Q: What does the study of adsorption in BEEF-vdW (on RPBE's structures) give for the (001) facet of Zr$_{12}$Si$_{8}$SeS$_{3}$ (P-1) (slab: large)?
A: The BEEF-vdW error estimate for E$_{ads}$(O) is 0.32 eV.

Task: estimate the r2SCAN meta-GGA result for the (110) facet of V$_{3}$Ta$_{7}$O$_{20}$ (Cmmm) (remark: may be polar).
Answer: surface energy per unit area 1.4 J/m²

Q: What does r2SCAN+rVV10 give for IrScO$_{4}$ (P2$_{1}$/c)?
A: The cell volume per atom is 11 Å3/atom.

Task: estimate the r2SCAN+rVV10 result for BiGaHf2Ti4O16 (P2).
Answer: magnetic moment 0.0 μB per atom

Q: What does HSE06 hybrid DFT give for Al$_{4}$Cs$_{2}$SiP$_{6}$ (P-4m2)?
A: The computed smallest direct gap is 0.79 eV.

Q: What does r2SCAN meta-GGA give for ordered Sn$_{0.5}$Ge$_{0.5}$F$_{4}$ (C2/m)?
A: The K$_{0}$ is 22 GPa.

Task: estimate the r2SCAN meta-GGA result for the (201) surface of TaPt3 (Pmmn).
Answer: surface energy per unit area 2.2 J/m²

Q: What does r2SCAN+rVV10 give for IrBa$_{4}$ (I4$_{1}$/amd)?
A: The Wulff shape elongation is 1, the degree of flatness of the equilibrium particle shape is 1.24, the dominant facet family's share of the equilibrium crystal shape (ECS) area is 54 %, the weighted surface energy of the Wulff shape is 0.37 J/m², the energy of formation of a 5 nm nanocrystal is -0.016 eV atom⁻¹ and the particle sphericity from the Wulff construction is 0.94.

Task: estimate the HSE06+D3 result for HfLi$_{2}$Br$_{6}$ (P-31m).
Answer: magnetic moment 0.0 μB per atom

Task: estimate the r2SCAN meta-GGA result for Pd4B (P63/mmc).
Answer: cell volume per atom 14 Å3/atom

Task: estimate the r2SCAN+rVV10 result for AlCoGe$_{2}$Te$_{6}$ (R3).
Answer: K$_{0}$ 32 GPa

Task: estimate the r2SCAN meta-GGA result for the (114) facet of AlRe$_{4}$Ta$_{3}$ (I4/mmm).
Answer: E$_{vac}$ − E$_{F}$ 4.8 eV

Q: What does r2SCAN meta-GGA give for RhGa$_{3}$O$_{6}$ (R-3)?
A: The magnetic moment is 0.0 μB per atom.

Q: What does r2SCAN meta-GGA give for SnMgI$_{4}$ (P2$_{1}$/m)?
A: The cell volume per atom is 40 Å3/atom.

Task: estimate the r2SCAN+rVV10 result for Ba5Ti3O10(O2) (P4/nmm).
Answer: G-modulus 59 GPa and elastic modulus 149 GPa

Q: What does r2SCAN meta-GGA give for the (001) facet of GaMnGe (P4/nmm)?
A: The E$_{vac}$ − E$_{F}$ is 4.8 eV.

Task: estimate the r2SCAN meta-GGA result for Sc$_{5}$Si$_{3}$ (P6$_{3}$/mcm).
Answer: formation energy -0.8 eV atom⁻¹
In the lab, Sc5Si3 (P63/mcm) shows a formation enthalpy of -719.1 kJ/mol (solute-solvent drop calorimetry at 1473 K).

Task: estimate the r2SCAN meta-GGA result for ZnSrSi (P6$_{3}$/mmc).
Answer: volumetric mass density 4.19 g/cm^3, E$_{compound}$ − E$_{competing}$ phases 13 meV per atom, energy of cohesion 3.15 eV atom⁻¹ and density of states at the Fermi level 0.26 per eV per atom
In the lab, ZnSrSi (Ni2In type, P63/mmc) shows a density of 4.13 g/cm³ (direct density measurement).

Q: What does r2SCAN meta-GGA give for PdNi$_{2}$Ta (P4mm)?
A: The formation energy is -0.3 eV atom⁻¹.

Task: estimate the r2SCAN meta-GGA result for ZrSr$_{3}$Si$_{2}$O$_{9}$ (P2$_{1}$/c).
Answer: volumetric mass density 4.28 g/cm^3, E$_{compound}$ − E$_{competing}$ phases 4 meV per atom and energy of cohesion 6.44 eV atom⁻¹

Task: estimate the r2SCAN meta-GGA result for GaTaMn$_{2}$ (Fm-3m).
Answer: formation energy -0.1 eV atom⁻¹

Q: What does r2SCAN+rVV10 give for GeSiS$_{3}$ (P-1)?
A: The cell volume per atom is 24 Å3/atom.

Task: estimate the r2SCAN+U result for SnTi$_{2}$O$_{6}$ (I4$_{1}$/amd).
Answer: volumetric mass density 4.68 g/cm^3 and E$_{compound}$ − E$_{competing}$ phases 53 meV per atom

Task: estimate the r2SCAN+rVV10 result for BaSr2GeI2 (C2/m).
Answer: formation energy -1.4 eV atom⁻¹